Computed values

| formula | symmetry | case | functional | remark | result | experiment |
|---|---|---|---|---|---|---|
| rhombohedral Al2 Hf1 O6 Sr1 | #155 | - | SCAN | doubtful | hole mass (harmonic mean over directions) 1.943 m_e | - |
| rocksalt LiH | - | (111)-plane biaxial strain: -3% | DFT (PBEsol) | - | volume 7.4 Å³/atom | unstrained LiH (Fm-3m): volume = 8.45 Å³/atom (diffraction) |
| tetragonal ordered TlTa0.5Nb0.5O3 | #123 | +1% [110] uniaxial strain | MACE-MPA-0+D3(BJ) (machine-learned potential) | - | energy relative to the unstrained cell 0.907 meV/atom; uniaxial stress, positive in tension 2.155 GPa | - |
| tetragonal Nb1 O6 Sr2 Ti1 | #123 | (001) biaxial strain, ε_∥ = -3%, ε_⊥ = 0 | rev-vdW-DF2 | - | density of states within about 0.2 eV of the Fermi level 0.183 states/eV per atom | - |
| monoclinic ordered Ta0.5Nb0.5As0.375P0.625 | #6 | -0.8% [100] uniaxial strain | PET-MAD-S 1.6 (machine-learned potential) | - | energy relative to the unstrained cell 0.753 meV/atom; uniaxial stress, positive in tension -1.826 GPa | - |
| WMoP2I2 | P-6m2 | - | WC | - | theoretical band gap 0.00 eV | - |
| monoclinic ordered Hf0.75Zr0.25N | #15 | - | PET-OMAD-S (machine-learned potential) | - | bulk modulus 259 GPa | - |
| trigonal C1 Si1 Sn2 | #156 | - | DFT (PBE) | - | density of states within about 0.2 eV of the Fermi level 0.169 states/eV per atom; mean Fermi velocity 3.426 10⁵ m/s | - |